Computed values

Al1 Cl3, 2D slab, +3% biaxial strain in its plane by PET-OMat-S (machine-learned potential) (remark: without LO-TO splitting) -> highest zone-center phonon 450 cm-1
GeS (F-43m) by MACE-MPA-0 (machine-learned potential) (remark: doubtful: it includes the strain energy of another functional's geometry) -> energy relative to the rocksalt structure 254.7 meV/atom
Al1 C2 Ti1 (P4/mmm) by PET-OMAD-S (machine-learned potential) -> shear modulus (Hill average) 83.13 GPa, Young's modulus (Hill average) 225.0 GPa, elastic constant C11 403.1 GPa, elastic constant C12 208.3 GPa, elastic constant C13 166.4 GPa, elastic constant C33 410.4 GPa
Co1 Pd3 Pt4 Si8 (Pm) by LDA (remark: doubtful: it includes the strain energy of another functional's geometry) -> formation energy -0.68 eV/atom
Cr3 Ge1 Na3 O8 (P2/m), +2% uniaxial strain along [010] by PW91 -> magnetic moment 0.20 μB/atom
α-AlAsO4 by PW91 (remark: doubtful: it includes the strain energy of another functional's geometry) -> formation energy -1.96 eV/atom [experiment: formation enthalpy -1431.1 kJ/mol (298.15 K)]
cubic V3Si by TPSS (remark: doubtful: it includes the strain energy of another functional's geometry) -> formation energy -0.50 eV/atom [experiment: formation enthalpy -36 kcal/mol (298 K)]
Ge3 Si1 Zr4 (Pmm2) by PET-OMat-S (machine-learned potential) -> bulk modulus 102 GPa
Ga2 Na2 S3 Se1 (Pm) by PBE+D3(BJ) -> density of states within about 0.2 eV of the Fermi level 0.119 states/eV per atom
CoPtCu (I4mm), on the lattice of CoNiCu by GGA-PBE -> density of states within about 0.2 eV of the Fermi level 0.829 states/eV per atom, mean Fermi velocity 3.811 10⁵ m/s, spin polarisation near the Fermi level -54.36 %, largest spin moment on one atom 1.548 μB, Drude plasma energy (mean over directions) 6.535 eV, Drude plasma energy (in the basal plane) 6.859 eV
Bi1 Mn1 Se3 (C2/m) by HSE06 -> theoretical band gap 0.00 eV
Al1 As3 Ga2 (P3m1) by PET-OMat-S (machine-learned potential) -> elastic constant C44 35.06 GPa, Poisson's ratio (Hill average) 0.237, Vickers hardness (empirical estimate) 5.952 GPa, longitudinal speed of sound in a polycrystal 5.006 km/s, transverse speed of sound in a polycrystal 2.939 km/s, elastic Debye temperature 337.6 K
Hf2 N4 Ti1 V1 (P4mm), -1.2% uniaxial strain along [100] by PET-OMat-S (machine-learned potential) -> volume 10.6 Å³/atom
O5 Sn1 W1 (I4mm) by PET-OMAD-S+D3(BJ) (machine-learned potential) -> lowest optical phonon at the zone centre (negative if imaginary) -158.2 cm⁻¹
MgCd4O5 (Cm), +2% uniaxial strain along [010] by GGA-PBEsol -> longest distance from O to its first shell of neighbours 2.196 Å, mean transverse strain -0.825 %
Al2 Ga3 In1 P6 (R3), -1% uniaxial strain along [1-100] by GGA-PBEsol (remark: doubtful) -> electron effective mass 0.14 m_e
ε-Ag3Sn (Pmmn), +1.5% biaxial strain in the (010) plane by GGA-PBEsol -> lattice constant a 4.858 Å, lattice constant b 5.843 Å, lattice constant c 5.201 Å, density 9.950 g/cm³, mean distance to the nearest neighbour 2.916 Å, shortest distance from Sn to its first shell of neighbours 2.922 Å [experiment: Ag3Sn (Pmmn): a = 4.78, b = 5.968, c = 5.184 Å (diffraction, on the paper's own axes); unstrained Ag3Sn (Cu3Ti type (oP8), Pmmn): density 9.93 g/cm³]
Co1 Si1 Ti1 (Pnma), -3% uniaxial strain along [010] by optB88-vdW -> theoretical band gap 0.00 eV
Pb1 S6 Ta3 (P63/mcm) by GGA-PBEsol (remark: doubtful: it includes the strain energy of another functional's geometry) -> formation energy -1.13 eV/atom
Mo1 S3 Se1 V1 (P3m1), -1.2% biaxial strain in the (0001) plane by LDA -> theoretical band gap 0.00 eV
Al1 O6 Sb2 Ti1 (Pmm2) by GGA-PBEsol -> formation energy -2.11 eV/atom
Hf1 O2 (I41/amd), on the lattice of TiO2 by GGA-PBE -> lowest optical phonon at the zone centre (negative if imaginary) -150.3 cm⁻¹, mean electronic relative permittivity 4.176 [experiment: unstrained Hf1 O2 (phase not stated): electronic permittivity 4 (from refractive index squared)]
S1 Sn1, 2D slab by LAK -> theoretical band gap 2.78 eV
tetragonal BaTiO3 (P4mm), +2% uniaxial strain along [100], other dimensions held by GLLB-SC -> theoretical band gap 3.79 eV [experiment: unstrained BaTiO3 (tetragonal, P4mm): band gap 3.3 eV]